{"formula": "α-cobalt metal", "sg": "P6₃/mmc", "xc": "MEAM (force field)", "volume [Å³/atom]": 11, "experimental value": "volume = 11.08 Å³/atom (diffraction)"}
{"formula": "Cu2InAlS3Te", "sg": "P1", "xc": "GGA-PBEsol", "volume [Å³/atom]": 21}
{"formula": "ScAg₄", "sg": "I4/m", "xc": "r²SCAN", "volume [Å³/atom]": 18, "experimental value": "volume = 17.58 Å³/atom (diffraction)"}
{"formula": "zinc-blende SnC", "sg": "F-43m", "xc": "r²SCAN", "volume [Å³/atom]": 16}
{"formula": "La5PtZn4", "sg": "P4/mmm", "xc": "GGA-PBEsol", "volume [Å³/atom]": 25}
{"formula": "Sn2TiS4Te2", "sg": "C2/m", "xc": "rVV10", "volume [Å³/atom]": 27}
{"formula": "Au2AgZn4", "sg": "C2/m", "xc": "PET-OMat-S (machine-learned potential)", "volume [Å³/atom]": 17}
{"formula": "W4Al3InO16", "sg": "P-1", "xc": "CHGNet 0.3.0 (machine-learned potential)", "volume [Å³/atom]": 11}
{"formula": "Sr2YCu3O6", "sg": "P4/mmm", "xc": "r²SCAN", "volume [Å³/atom]": 14}
{"formula": "Cd₂Hg₂ZnS₅", "sg": "Cm", "xc": "MACE-MPA-0 (machine-learned potential)", "volume [Å³/atom]": 25}
{"formula": "Ta8Pt", "sg": "I4/mmm", "xc": "PET-OMat-S (machine-learned potential)", "volume [Å³/atom]": 18}
{"formula": "NH4At", "sg": "P-43m", "xc": "PET-MAD-S 1.6 (machine-learned potential)", "volume [Å³/atom]": 15}
{"formula": "aluminum orthoniobate", "sg": "C2/c", "xc": "MACE-MPA-0 (machine-learned potential)", "volume [Å³/atom]": 10}
{"formula": "Zn2Cd3HgS4Se2", "sg": "P1", "xc": "Stillinger-Weber (force field)", "volume [Å³/atom]": 24}
{"formula": "CdHfN₂", "sg": "P3m1", "xc": "HSE", "volume [Å³/atom]": 14}
{"formula": "ScAgCuIn", "sg": "F4̄3m", "xc": "r²SCAN", "volume [Å³/atom]": 18}
{"formula": "VAu5", "sg": "P2/m", "xc": "r²SCAN", "volume [Å³/atom]": 17}
{"formula": "HfTe", "sg": "I4₁md", "xc": "mBEEF", "volume [Å³/atom]": 23}
{"formula": "YFeF6", "sg": "Fm-3m", "xc": "r²SCAN", "volume [Å³/atom]": 17}
{"formula": "Mo₃PtSe₂S₂Te₄", "sg": "Cm", "xc": "GGA-PBEsol", "volume [Å³/atom]": 22}
{"formula": "CsRbCdNiF₆", "sg": "F4̄3m", "xc": "HSE", "remark": "not the ground state", "volume [Å³/atom]": 16}
{"formula": "RhAuIn₄", "sg": "P4/mmm", "xc": "r²SCAN", "volume [Å³/atom]": 22}
{"formula": "Y₈FeGa₂", "sg": "C2/m", "xc": "MACE-MPA-0 (machine-learned potential)", "volume [Å³/atom]": 26}
{"formula": "HgP₂", "sg": "P4₃2₁2", "xc": "PET-MAD-S 1.6 (machine-learned potential)", "volume [Å³/atom]": 23}